With DFT (PBEsol), we obtain for merenskyite (palladium ditelluride) (at 6 GPa) a min. optical phonon freq. at Γ (imag. as negative) of 86.52 1/cm.
With LAK, we obtain for HfTi2SiO8 in #47 a CBM effective mass of 1.06 mₑ.
With HSE06 hybrid DFT, we obtain for wolframite-type scandium orthotantalate a calculated band-gap energy of 5.76 eV.
With MACE-MPA-0+D3(BJ) (machine-learned potential), we obtain for GaAlP2 in #8 (Cm order with 44% unlike pairs) a formation energy per atom of -0.49 eV per atom.
Calculations on CoNi3Si8 in #65 with DFT (PBE) (remark: doubtful: it includes the strain energy of another functional's geometry) yield a formation energy per atom of -0.39 eV per atom.
Calculations on indium metal in #221 with DFT (PBEsol) yield a crystal density of 6.978 g/cc, a mean distance to the closest neighbouring atom of 3.012 Å, an a-axis length of 3.012 Å and a ⟨d⟩ from the In site to its 6 NNs of 3.012 Å. When In (face-centred tetragonal, I4/mmm) is measured, the density is 7.31 g/cm³ (293 K).
Calculations on Ba2ZrHfO6 in #123 with DFT (PBE) yield a mean atomic volume of 15.0 Å³/atom.
Calculations on lunar caustic in #160 with DFT (PBEsol) yield an a-axis length of 5.050 Å, a c of 8.208 Å, a crystal density of 4.669 g/cc and a mean distance to the closest neighbouring atom of 1.529 Å. When AgNO3 (orthorhombic, Pbca) is measured, the density is 4.35 g/cm³.
With PBE+U, we obtain for NaLuMn6O8 in #146 a calculated k-mesh bandgap (can be wider than the actual bandgap, values under 0.1 eV given as 0) of 0.74 eV.
With DFT-LDA, we obtain for fcc metallic silver a mean atomic volume of 16.3 Å³/atom. Experiment gives it a volume of 16.87 Å³/atom (diffraction).
Calculations on B2 AlPd in Pm-3m (+1.6% uniaxial strain along [110]) with revPBE yield a density of states N(E) averaged over approximately EF ± 0.2 eV of 0.327 states/eV per atom, a strain energy per atom of 1.294 meV atom⁻¹ and a uniaxial stress (+ tensile, − compressive) of 2.103 GPa.
Calculations on lithium metaniobate in #12 with PET-OMat-S (machine-learned potential) yield a mean atomic volume of 13.0 Å³/atom. In the lab, LiNbO3 (R3c) shows a volume of 10.62 Å³/atom (293 K, diffraction).